We ran PBEsol on LiBiHf$_{2}$O$_{6}$ (R3) and found that its calculated direct gap E$_{g}$,dir is 3.123 eV.
When W$_{4}$S$_{2}$Se$_{3}$Te$_{3}$ (P3m1) is calculated with HSE06, the calculated direct gap E$_{g}$,dir is 0.277 eV.
We ran LDA on ordered Ge$_{0.5}$Si$_{0.5}$O$_{2}$ (P2$_{1}$) (+1% biaxial strain in the (001) plane) and found that its calculated direct gap E$_{g}$,dir is 4.149 eV.
When wurtzite zinc selenide (P6$_{3}$mc) (started as wurtzite) is calculated with HSE06@PBE, the calculated direct gap E$_{g}$,dir is 2.408 eV. In experiments on it, the band gap is 2.8 eV (wurtzite, 300 K, direct).
We ran r2SCAN+rVV10 on trigonal Te (P3221) (+2.4% uniaxial strain along [0001]) (remark: doubtful: the gap is so narrow that the bands may be crossed or inverted) and found that its calculated direct gap E$_{g}$,dir is 0.134 eV. As measured, unstrained Te (P3121) has a band gap of 0.35 eV (300 K).
We ran LDA (VWN) on α-magnesium chloride (-1.2% biaxial strain in the (0001) plane) and found that its calculated direct gap E$_{g}$,dir is 5.372 eV. Experimentally, unstrained MgCl2 (R-3m) has a band gap of 9.2 eV.
When ScCuS2 (P3m1) (-1.6% uniaxial strain along [0001]) is calculated with PBEsol0, the calculated direct gap E$_{g}$,dir is 3.327 eV. In experiments on unstrained ScCuS2 (P3m1), the smallest direct gap is 2.3 eV (optical absorption).
We ran PW91 on antiperovskite Ca$_{3}$SbN (+2% uniaxial strain along [110], other dimensions held) and found that its calculated direct gap E$_{g}$,dir is 0.438 eV.